DFT results

trigonal Cu1 Ga2 Pt2 (P-3m1) | PBEsol | volume: 15.6 Å³ per atom
Sr2SCl2 (P-3m1) | TASK (remark: doubtful) | hole mass (harmonic mean over directions): 1.637 m_e
Pb2ZrTiO6 (Cm), -3% biaxial strain in the (010) plane | HISS | calculated smallest direct gap: 3.943 eV | energy relative to the unstrained cell: 20.77 meV/atom | mean in-plane stress, positive in tension: -8.590 GPa
Ge4I3Br5 (Cm) | LDA | formation energy: -0.80 eV per atom
trigonal ordered Ga₀.₅Al₀.₅As (P3m1) | PBEsol | elastic Debye temperature: 348.6 K
hexagonal Co1 Rh1 Ta1 (P6₃/mmc) | PET-OMat-S (machine-learned potential) | lowest optical phonon at the zone centre (negative if imaginary): 84.86 cm⁻¹
rhombohedral Cl3 H4 N1 Pb1 (R3), at 4 GPa | PBEsol | static dielectric constant: 10.0
monoclinic As1 B5 N2 P2 (Cm) | HISS | calculated band gap: 1.31 eV
AgIn2AsS2 (I-4m2) | r2SCAN | calculated band gap: 0.25 eV
orthorhombic Co2 Pb1 Sn3 (Fmm2), at 8 GPa | HISS+SOC | density of states within about 0.2 eV of the Fermi level: 0.281 states/eV per atom
rhombohedral Mo4 Nb1 (R-3m), on the lattice of VMo4 | HSE06 | density of states within about 0.2 eV of the Fermi level: 0.362 states/eV per atom
triclinic ordered ScTa₀.₅Nb₀.₅O₄ (P-1) | WC (remark: doubtful: it includes the strain energy of another functional's geometry) | formation energy: -3.19 eV per atom
Na2HgSiSSe3 (Cm) | PBEsol | calculated smallest direct gap: 1.166 eV
CuV2O6 (P-1) | M05 | largest spin moment on one atom: 0.694 μB; vs measured: ordered moment 0.72 μB (triclinic, for Cu, 0 K, powder neutron diffraction with NMR extrapolation)
orthorhombic Cu3 Rh1 (Cmmm) | PBEsol | volume: 12.0 Å³ per atom
tetragonal Cu1 Ir2 Ta1 (I4/mmm) | PET-OMat-S (machine-learned potential) | lowest optical phonon at the zone centre (negative if imaginary): 129.8 cm⁻¹
monoclinic Al4 N3 P1 (Cm) | PET-MAD-S 1.6 (machine-learned potential) | shear modulus (Hill average): 90.03 GPa | Young's modulus (Hill average): 227.8 GPa | highest zone-centre vibration of the computed cell: 663.0 cm⁻¹ | Poisson's ratio (Hill average): 0.265 | Vickers hardness (empirical estimate): 13.59 GPa | longitudinal speed of sound in a polycrystal: 9.717 km/s
tetragonal Ba1 Rh1 Si3 (I4mm) | mBEEF | calculated band gap: 0.00 eV
rhombohedral Al1 B3 N3 Sb1 (R3m), on the lattice of AlB3N3As | MS-PBEl | density of states within about 0.2 eV of the Fermi level: 0.130 states/eV per atom
rhombohedral As6 In7 P1 (R3m), at 6 GPa | PBEsol (remark: without LO-TO splitting) | highest zone-center phonon: 342 cm⁻¹
SrNiMnZn (R3m) | r²SCAN+SOC | density of states within about 0.2 eV of the Fermi level: 0.633 states/eV per atom | largest spin moment on one atom: 3.913 μB | largest orbital moment on one atom, in size: 0.024 μB
trigonal Pt1 S3 Se3 Sn2 (P3m1) | rVV10 | formation energy: -0.38 eV per atom
trigonal Al1 C1 N1 Si1 (P3m1), -3% biaxial strain in the (11-20) plane | vdW-DF3-opt1 | volume: 10.0 Å³ per atom
tetragonal Se4 Ta1 (P4/mcc) | r2SCAN (remark: without LO-TO splitting) | highest zone-center phonon: 224 cm⁻¹
tetragonal ordered Mg₀.₄Zn₀.₆O (I4/mmm) | PBEsol | formation energy: -1.96 eV per atom
orthorhombic Ag2 Se1 (Cmcm), on the lattice of Ag2S | r2SCAN | calculated smallest direct gap: 1.267 eV; vs measured: unstrained Ag2 Se1 (P212121): band gap 0.15 eV
cubic Mg1 Ni1 Sc1 Zn1 (F-43m) | r²SCAN+rVV10 | formation energy: -0.28 eV per atom
orthorhombic Ir1 Mo2 Rh1 (Pmmm) | LDA (remark: doubtful: it includes the strain energy of another functional's geometry) | formation energy: -0.26 eV per atom
orthorhombic Ag3 Ca1 Zn2 (Cmmm) | vdW-DF2 | density of states within about 0.2 eV of the Fermi level: 0.423 states/eV per atom
orthorhombic Co1 Cu1 Ti1 (Cmcm) | SevenNet-l3i5 (machine-learned potential) | lowest optical phonon at the zone centre (negative if imaginary): 76.32 cm⁻¹
Ag2PbGeS2Se2 (C2) | PET-MAD-S 1.6 (machine-learned potential) | bulk modulus: 34 GPa
tetragonal Cu8 Ga1 (I4/mmm) | PBEsol | volume: 11.6 Å³ per atom